Compound	Symmetry	expt.	Theory	Remark	Highest zone-center phonon [cm-1]
CaMoO4	P2/c, No. 13	CaMoO4 (I41/a): highest zone-centre phonon 879 cm⁻¹ (spontaneous Raman)	r2SCAN+D3(BJ)-ATM	without LO-TO splitting	883
ReFeB2	Amm2	-	HSE06	doubtful; without LO-TO splitting	741